Crystal	Symmetry	System	Theory	Remark	Result	observed
C$_{16}$H$_4$Cl$_4$N$_4$	P$\bar{1}$	+1% (001) biaxial strain	rVV10	doubtful	CBM effective mass 2.88 mₑ	-
MnFe3PtCo	Pmm2	-	TM	doubtful	net magnetization 1.03 Bohr magnetons per atom	-
LiTaO3	R-3c	+2.25% shear strain between [0001] and [1-100]	HSE06	-	average nearest-neighbor distance ⟨d$_{NN}$⟩ 1.967 Å; minimum first-shell coordination distance d$_{min}$ of O 1.964 Å; longest O–neighbour distance in the first coordination sphere 1.990 Å	-
Y$_2$Co$_4$Si$_3$P	P4mm	spin-restricted	HSE06	-	theoretical band-gap energy 0.00 eV	-
CoNi$_4$Ag$_3$	P4mm	-	PBEsol	-	net magnetization 0.47 Bohr magnetons per atom	-
Cu$_2$Al$_2$Se$_2$TeS	P1	-	PBEsol	-	formation enthalpy -0.56 eV per atom	-
SrPr$_2$Sc$_2$O$_7$	I4/mmm	-	MACE-MPA-0 (machine-learned potential)	-	formation enthalpy -3.44 eV per atom	-
AuCu$_2$Ag	P4/mmm	-	PBEsol	-	bulk modulus B$_0$ 156 GPa	-
Hf$_2$VCr$_2$N$_5$	R3m	-	PBEsol	doubtful	net magnetization 0.22 Bohr magnetons per atom	-
Co$_6$Ga$_2$Al	C2/m	-	PBEsol+DMFT	-	largest local d moment surviving at long times in the paramagnet 0.752 Bohr magnetons; maximum short-time (τ = 0) d-shell moment 1.552 Bohr magnetons; quasiparticle mass renormalisation 2.320	-
V$_3$GaN	Cmcm	-	LDA	doubtful: it includes the strain energy of another functional's geometry	formation enthalpy -0.86 eV per atom	-
InTa$_3$Bi$_5$	P6/mmm	-1% (10$\bar{1}$0) biaxial strain	PBEsol	-	density of states within about 0.2 eV of the Fermi energy 0.542 states/eV per atom; strain-induced change in total energy 1.854 meV per atom; mean in-plane stress σ$_∥$ (positive = tensile) -1.058 GPa	-
C$_{16}$Cl$_8$N$_2$	P$\bar{1}$	-	r2SCAN+D3(BJ)	-	frequency of the lowest Γ-point optical mode (negative values denote imaginary frequencies) 32.04 cm⁻¹	-
Sc$_3$Hf$_2$N$_4$	R$\bar{3}$m	uniaxial strain ∥ [0001]: -0.5%	r²SCAN	-	density of states within about 0.2 eV of the Fermi energy 0.316 states/eV per atom; strain-induced change in total energy 0.289 meV per atom; applied uniaxial stress (σ > 0 for tension) -1.524 GPa	-
tetragonal CsO$_2$	I4/mmm	+1.2% (001) biaxial strain	PET-OMat-S (machine-learned potential)	-	mean atomic volume 25.3 Å^3/atom	unstrained CsO2 (I4/mmm): volume 24.55 Å³/atom (diffraction)
CsK$_2$Cl$_3$	P$\bar{3}$m1	-	evGW@r2SCAN	-	theoretical smallest direct gap 8.965 eV	-